Computed values

compound; space group; system; theory; calculated bandgap [eV]; experiment
Al7N2P2As3; Cm; fixed Ga7N2P2As3 cell; HSE06; 1.62; -
Mo3Co4Ni5; P4/mmm; -; revTPSS; 0.00; -
CsCrTe2; R3m; (0001) in-plane biaxial strain of -0.5%; HSE06; 1.01; -
ZnTlGaSe2Te2; C2; -; r2SCAN; 0.60; -
BaGe7P12; R-3; (0001) in-plane biaxial strain of +1%; r2SCAN; 1.25; unstrained BaGe7P12 (R-3): band gap = 1.6 eV (powder, diffuse reflectance)
Nb3MoAl4; Fmm2; -; HSE06; 0.00; -
C10F8; P2_1/c; at a pressure of 0.5 GPa; revPBE0; 4.73; -
NaZnPbSb; F-43m; -; HISS+SOC; 0.00; -
SrMoSe4; I4_1/amd; -; HSE06; 1.25; -
Mo4SSe3Te4; Cm; +3.6% shear strain between [010] and [100]; rev-vdW-DF2; 0.52; -
Cs2NaSbF6; Fm-3m; -; LDA; 4.13; -
La4PtZn2Pd; Pmm2; fixed La4PtNi2Pd cell; HSE12s; 0.00; -
Mn2PtAl3; Pmmm; parallel spin alignment; HSE06; 0.00; -
In3GaTeS3; Pm; +0.5% biaxial strain in the (001) plane; r2SCAN; 1.47; -
LiMgLa2Ir2Si4; C222; -; HSE06; 0.00; -
Sr2Mg2SiGe; Pmc2_1; fixed Ba2Mg2SiGe cell; r²SCAN+D3(BJ); 0.31; -
MgLa2TaO6; R-3; -; r²SCAN+SOC; 0.63; -
AgYS2; R3m; -; SCAN; 2.00; -
NaPbLaBr6; P3; -; evGW0@r²SCAN; 5.67; -
Y2Co6Al3B; P-6m2; [0001] axis strained uniaxially by -3%; r2SCAN; 0.00; -
BSb; P4_2/mnm; -; LDA (VWN); 0.64; -
Zr3SnN; Cmcm; -; HSE06; 0.00; -
Ca3Bi2; R-3c; on the lattice of Sr3Bi2; HSE06; 0.88; -
CsH3Cd2S2O10; C2/m; fixed CsH3Cu2S2O10 cell; PBEsol; 3.34; -